Simulation summary

compound	symmetry	case	experimental value	method	remark	result
Ga3ScSe4Te2	C2	-	-	DFT (r2SCAN)	-	formation energy -0.63 eV per atom
Cu2Pd3W	P4/mmm	-	-	DFT (r2SCAN)	-	density of states within about 0.2 eV of the Fermi level 0.563 states/eV per atom; Drude plasma energy (mean over directions) 5.449 eV; Drude plasma energy (in the basal plane) 5.650 eV; Drude plasma energy (along c) 5.024 eV; resistivity times mean free path, ρλ (mean over directions) 9.477 10⁻¹⁶ Ω m²; resistivity times mean free path, ρλ (in the basal plane) 8.946 10⁻¹⁶ Ω m²
GeMn3	I4/mmm	-	-	DFT (r2SCAN)	not the ground state; doubtful: it relaxed to a cell whose proportions differ from the given one's by over 8%; without LO-TO splitting	highest zone-center phonon frequency 274 cm⁻¹
NbSi2Ti	Pmn21	-	-	PET-MAD-S 1.6 (machine-learned potential)	-	volume 15.0 Å³ per atom
CoPdSn4	P4/mmm	-	-	MACE-MPA-0 (machine-learned potential)	-	bulk modulus 79 GPa
HfTaCu	P4/nmm	-	-	DFT (r2SCAN)	-	volume 17.1 Å³ per atom
PdSi2Zr2	P4/mbm	-	-	PET-OMat-S (machine-learned potential)	-	lowest optical phonon at the zone centre (negative if imaginary) 92.58 cm⁻¹
ScRhZn4	F-43m	+2.4% uniaxial strain along [001]	-	hybrid DFT (HSE06)	-	computed band gap 0.43 eV
SrTiF6 (strontium hexafluorotitanate)	R-3m	-0.75% biaxial strain parallel to (0001)	-	DFT (r2SCAN)	-	volume 12.8 Å³ per atom
Lu2SSe2	Immm	-	-	hybrid DFT (HSE06)	-	computed smallest direct gap 2.310 eV
CaGeHIn	P3m1	-	-	hybrid DFT (HSE06)	-	computed smallest direct gap 1.577 eV; hole mass (harmonic mean over directions) 0.573 m_e
MgSe3Te2Zn4	Cm	-	-	DFT (r2SCAN)	-	computed band gap 1.77 eV
Cr2Zn	I4/mmm	using the Cr2Al cell parameters	-	DFT (LDA)	-	computed band gap 0.00 eV
As3ScSe6	R3m	-	-	rVV10	-	lowest optical phonon at the zone centre (negative if imaginary) 11.00 cm⁻¹
AuBaLaO4	I4mm	-	-	RPA@r2SCAN	-	formation energy -2.02 eV per atom
O3ScV	R3c	-	-	OFR2	doubtful: it includes the strain energy of another functional's geometry	formation energy -3.03 eV per atom
Ca3O8Ta2	C2/m	-	-	hybrid DFT (HSE06)	-	computed smallest direct gap 5.952 eV
BiGe2S5Sb	Cm	-	-	DFT (r2SCAN)	-	volume 25.1 Å³ per atom
FeO4	I-42m	at a pressure of 6 GPa	-	HSE06+D3	doubtful: two programs disagree under rVV10	computed band gap 1.28 eV
CuS2Sc	P-421m	-	CuS2Sc (P3m1): volume = 18.40 Å³/atom (diffraction)	hybrid DFT (HSE06)	-	volume 17.8 Å³ per atom
CMgNi2Rh	P4/mmm	-	-	PET-OMat-S (machine-learned potential)	without LO-TO splitting	highest zone-center phonon frequency 526 cm⁻¹
Pb3SeTe2	Immm	+1% biaxial strain parallel to (001)	-	hybrid DFT (HSE06)	-	lattice constant a 4.565 Å; lattice constant b 6.484 Å; lattice constant c 13.49 Å; density 7.948 g/cm³; mean distance to the nearest neighbour 3.173 Å; shortest distance from Se to its first shell of neighbours 3.107 Å
Mg2RuH6	Fm-3m	-	-	EV93	-	computed band gap 3.40 eV
C2Ga2TaTi3	P3m1	-	-	r2SCAN+D3(BJ)-ATM+SOC	-	volume 13.6 Å³ per atom
Mg4O6SnZn	C2/m	-	-	DFT (r2SCAN)	-	computed band gap 1.21 eV
CsCu2O4Rb3	Amm2	-	-	r2SCAN+rVV10	-	net magnetic moment 0.20 μB per atom
Ag2AsBiO6	C2	[100] axis strained uniaxially by +1.2%	-	DFT (PBEsol)	-	lowest optical phonon at the zone centre (negative if imaginary) 67.63 cm⁻¹
zinc-blende indium antimonide	-	-	volume = 34.12 Å³/atom (diffraction)	DFT (PBEsol)	-	volume 34.6 Å³ per atom
IMgS2Sb	C2/m	-	-	DFT (r2SCAN)	doubtful	mean electron effective mass 0.42 electron masses
B19 nitinol	Pmma	-	-	hybrid DFT (HSE06)	without LO-TO splitting	highest zone-center phonon frequency 280 cm⁻¹
OSe3Sr4	Pmmm	-	-	r2SCAN+D3(BJ)	without LO-TO splitting	highest zone-center phonon frequency 247 cm⁻¹
K4O6SSe	P3m1	-3% biaxial strain parallel to (0001)	-	DFT (r2SCAN)	-	lattice constant a 5.866 Å; lattice constant c 7.206 Å; density 2.811 g/cm³; mean distance to the nearest neighbour 2.007 Å; shortest distance from O to its first shell of neighbours 1.528 Å; longest distance from O to its first shell of neighbours 1.686 Å